Calculations on Ti2Ga (P63/mmc) (-1% uniaxial strain along [11-20]) with GGA-PBE yield a volume of 16.1 Å³/atom. Experimentally, unstrained Ti2Ga (P63/mmc) has a volume of 16.15 Å³/atom (diffraction).